formula & symmetry & case & method & mean atomic volume [Å³/atom] & experiment \\
\hline
ZrSiS & P4/nmm & +1.6% uniaxial strain along [100] & DFT-PBEsol & 16.7 & unstrained ZrSiS (P4/nmm): volume = 16.95 Å³/atom (diffraction) \\
HfTiGe2 & P21/m & - & DFT-PBE & 17.5 & - \\
In4AlP5 & R3m & +2.4% biaxial strain in the (10-10) plane & GFN1-xTB (tight binding) & 26.1 & - \\
Ge2STe & Cm & +1.2% uniaxial strain along [100] & DFT-PBEsol & 22.8 & - \\